Within r2SCAN, TiNiCa3O6 (No. 167) is found to have a V/N of 11.9 Å^3/atom.
silver iron sulfide (No. 194) was studied in PBEsol, where its V/N equals 16.5 Å^3/atom. When AgFeS2 (I-42d) is measured, the volume is 20.04 Å³/atom (diffraction).
Within PBEsol, InSbSeTe2 (C2) is found to have a V/N of 30.5 Å^3/atom.
Within r2SCAN+rVV10, Sn2NbSe2Te4 (No. 156) is found to have a V/N of 28.2 Å^3/atom.
Pb3Ti2 (No. 43) was studied in PBEsol, where its V/N equals 22.8 Å^3/atom.
Within PET-OMat-S (machine-learned potential), GeSb2Te4 (R-3m) (+1.5% biaxial strain in the (0001) plane) is found to have a V/N of 30.2 Å^3/atom.
Within r2SCAN+rVV10, FeNb2TeS5 (Cm) is found to have a V/N of 20.6 Å^3/atom.
Within LAK, Ni3MnS4 (No. 215) is found to have a V/N of 17.6 Å^3/atom.
W4S3Se5 (No. 6) (-1.6% biaxial strain in the (001) plane) was studied in rev-vdW-DF2, where its V/N equals 19.1 Å^3/atom.
NiSr3O4 (No. 221) was studied in AM05+U (remark: not the ground state), where its V/N equals 15.4 Å^3/atom.
GaInPAs (No. 8) (+3% uniaxial strain along [001]) was studied in r2SCAN, where its V/N equals 24.6 Å^3/atom.
Within PET-MAD-S 1.6 (machine-learned potential), Au2PbSiS4 (No. 23) is found to have a V/N of 24.2 Å^3/atom.